First-principles data

Task: estimate the PBEsol result for HfZr3O8 (Amm2, No. 38) ((010) plane strained biaxially by +3%).
Answer: average volume per atom 11.4 Å^3/atom

Task: estimate the PBE+D3(BJ) result for HfSnS4 (P-3m1, No. 164).
Answer: average volume per atom 22.1 Å^3/atom

Task: estimate the PBEsol result for InF3 (R-3c, No. 167).
Answer: average volume per atom 15.0 Å^3/atom
When it is measured, the volume is 15.19 Å³/atom (diffraction).

Q: What does SevenNet-l3i5 (machine-learned potential) give for rocksalt ZrN (Fm-3m, No. 225) ([110] axis strained uniaxially by -1.6%)?
A: The average volume per atom is 12.2 Å^3/atom.
In the lab, unstrained ZrN (Fm-3m) shows a volume of 11.99 Å³/atom (diffraction).

Q: What does PBE give for M'-YTaO4 (P2/c, No. 13) ([010] axis strained uniaxially by -1%)?
A: The average volume per atom is 12.5 Å^3/atom.
When unstrained YTaO4 (P2/c) is measured, the volume is 12.22 Å³/atom (diffraction).

Task: estimate the PBE result for MgCdZn2O4 (Pm) (+3.6% uniaxial strain along [010]).
Answer: average volume per atom 13.5 Å^3/atom

Task: estimate the GFN1-xTB (tight binding) result for anatase TiO2 (I41/amd) (-3% biaxial strain in the (110) plane).
Answer: average volume per atom 9.8 Å^3/atom
As measured, unstrained TiO2 (I41/amd) has a volume of 11.36 Å³/atom (diffraction).

Q: What does MACE-MPA-0 (machine-learned potential) give for Pt2PdNiSi4 (Pm, No. 6) ((100) plane strained biaxially by +2.4%)?
A: The average volume per atom is 14.8 Å^3/atom.

Q: What does PBE give for Zn4Se3S (Pm-3m, No. 221)?
A: The average volume per atom is 18.7 Å^3/atom.

Q: What does PBE+D3(BJ) give for BaCl2 (P-62m, No. 189)?
A: The average volume per atom is 28.8 Å^3/atom.
Experimentally, BaCl2 (Fm-3m) has a volume of 32.95 Å³/atom (diffraction).

Task: estimate the PBEsol result for H2MnFeO4 (Pmc21, No. 26) ([010] axis strained uniaxially by -1.5%).
Answer: average volume per atom 7.9 Å^3/atom

Q: What does CHGNet 0.3.0 (machine-learned potential) give for beta-MgPd3 (Pm-3m)?
A: The average volume per atom is 15.7 Å^3/atom.

Q: What does PBE+D3(BJ) give for Hf3ReS4Se4 (P3m1, No. 156) (at 4 gigapascals)?
A: The average volume per atom is 20.0 Å^3/atom.

Task: estimate the MACE-MPA-0 (machine-learned potential) result for NbO2 (I41/a).
Answer: average volume per atom 12.2 Å^3/atom

Task: estimate the PBE result for trigonal BaSi2.
Answer: average volume per atom 25.5 Å^3/atom
Experimentally, it has a volume of 25.20 Å³/atom (diffraction).

Q: What does PBE+U give for GdYMnSe4 (P21, No. 4)?
A: The average volume per atom is 24.9 Å^3/atom.